[r2SCAN+rVV10] BeGeAs₂ in I4̄2d, No. 122: density = 4.90 g cm⁻³, E_hull (compound itself excluded from the hull) = -66 meV atom⁻¹, atomization energy per atom = 3.76 eV atom⁻¹
[r2SCAN meta-GGA] ScVGe in P4/nmm: density = 5.48 g cm⁻³, E_hull (compound itself excluded from the hull) = -7 meV atom⁻¹, atomization energy per atom = 4.88 eV atom⁻¹, density of states at the Fermi energy = 0.48 per eV per atom
[r2SCAN meta-GGA] RhTa₇Nb₇ReO₄₀(010) surface in Cm, No. 8: valence band maximum below the vacuum level = 7.47 eV
[HSE06 hybrid DFT] HfGeO4 in I41/a, neutral O vacancy: net magnetic moment of the vacancy supercell relative to the pristine supercell = 0.00 Bohr magnetons
[r2SCAN, against HSE06's band edges] Ca2MgWO6 in P21/c, interstitial Cl: donor level below the CBM = 2.79 eV, acceptor transition level relative to the valence band maximum = 3.24 eV, energy separation between the deepest defect level and the nearest band edge = 2.06 eV
[r2SCAN meta-GGA] Hf₆Ta₂PbSnB₁₄ in P3m1, No. 156: density = 11.48 g cm⁻³, E_hull (compound itself excluded from the hull) = 104 meV atom⁻¹, atomization energy per atom = 6.96 eV atom⁻¹, density of states at the Fermi energy = 0.23 per eV per atom
[r2SCAN meta-GGA] Rh5AgSn2 in P4/mmm: average volume per atom = 15.6 Å3/atom
[r2SCAN+rVV10] Li₂TlCa₄InO₈ in P2, No. 3: modulus of rigidity (G) = 69 GPa, modulus of elasticity = 173 GPa
[r2SCAN+rVV10] SiOS₃ in P3₁, No. 144: magnetic moment per atom = 0.00 μ_B/atom
[r2SCAN meta-GGA] Y5PdGe2 in Cmcm: magnetic moment per atom = 0.00 μ_B/atom
[r2SCAN+rVV10] LiCa₂ICl₃F in P1̄, No. 2: average volume per atom = 30.5 Å3/atom
[r2SCAN+rVV10] scheelite-type SrMoO₄ in I4₁/a, No. 88: bulk modulus B = 78 GPa [experiment: bulk modulus = 73 GPa (from elastic constants compiled in Landolt-Börnstein)]
[r2SCAN meta-GGA] Mo9Zn7Al20 in Fmmm, (133) surface: surface energy σ = 2.00 J/m2
[HSE06 hybrid DFT] K₆Si₂H₅S₄F in P2₁, No. 4: average volume per atom = 23.0 Å3/atom
[r2SCAN meta-GGA] Hf6W3Mo2Re6Zn in C2: E_form = -0.29 eV atom⁻¹
[HSE06+D3] TlIn₂(OH)F₈·H₂O in P2₁/m, No. 11: calculated minimum direct band gap = 4.15 eV, calculated SOC-corrected band gap = 4.10 eV, density = 4.71 g cm⁻³, E_hull (compound itself excluded from the hull) = 34 meV atom⁻¹